Computed values

Compound, Space group, Case, Theory, Remark, Result, expt.
Ag5Au5Zn2, C2/m, (311)-oriented surface, DFT-r2SCAN, -, surface energy σ 0.90 J/m2, -
ZnInAlS4, I-4, -, r²SCAN+rVV10, -, theoretical density 3.57 g/cm³; formation energy with respect to competing phases 22 meV per atom; cohesive energy 3.92 eV per atom, -
Fe3Al2Si4, Cmcm, "(113)-oriented surface, non-spin-polarized", DFT-r2SCAN, -, surface energy σ 1.92 J/m2, -
Nb2Ru6B, Fm-3m, (111) surface, DFT-r2SCAN, -, work function φ 4.97 eV, -
Ba2Hg, I4/mmm, -, vdW-DF3-opt2, -, V/N 43.2 Å3/atom, volume 44.66 Å³/atom (diffraction)
Sc2SnO, Pnma, (010)-oriented surface, DFT-r2SCAN, -, surface energy σ 0.97 J/m2, -
TbHoFe4, F-43m, "j: 1.1, double counting: fixed, bands: r2scan, kelvin: 600, wavelength: 5000", "r²SCAN+DMFT at 600 K with J = 1.1 eV and a fixed double counting, paramagnetic, from the conductivity under 0.5 eV", -, DMFT plasma energy from the partial conductivity sum rule with a cutoff of 0.5 eV 4.21 eV, -
Ho2Ni5B4, C2/m, -, "Meep, on r²SCAN", -, polarization extinction ratio (PER) of the wire grid at 365 nm 24.8 dB; TM transmittance of the wire-grid polarizer at 365 nm 65 %, -
ZnIn3AsSe4, P1, (010)-oriented surface, r²SCAN+rVV10, -, surface energy σ 0.58 J/m2, -
Rb2CdSnO4, I-4, -, DFT-r2SCAN, -, shear elastic modulus 13 GPa; tensile modulus 35 GPa, -
Y2VO5, C2/c, -, r²SCAN+U, the magnetic order is undecided, largest local moment 0.71 μB; spontaneous magnetization 0.10 T; energy change from FM to the most stable non-FM ordering 0.0 meV per magnetic atom, -
Hf2C, Fd-3m, -, DFT-r2SCAN, -, shear elastic modulus 79.1 GPa; tensile modulus 202 GPa, -
SbTe2, P-3m1, -, r²SCAN+D4, -, magnetic moment 0.00 μB per atom, -
Zn2In2O5, R3m, -, ensemble Monte Carlo (on r²SCAN's valleys corrected by HSE06), with imaginary phonons left out, "peak drift velocity vp of electrons 2.53 10⁷ cm/s; field required for 90% of maximum electron velocity 210 kV/cm; μe along the field (Monte Carlo) 240 cm² V⁻¹ s⁻¹; average energy per electron in an electric field of 300 kV/cm 1.312 eV; transient electron drift velocity averaged over the initial 50 nm at 300 kV/cm 2.62 10⁷ cm/s; v_drift (electrons, F = 300 kV/cm) 2.51 10⁷ cm/s", -
RbCuHfSe3, Cmcm, -, DFT-HSE06, -, theoretical band gap 1.19 eV, "band gap 1.2 eV (powder, diffuse reflectance)"
MnAl2Si, P63/mmc, -, DFT-r2SCAN, -, shear elastic modulus 86 GPa; tensile modulus 211 GPa, -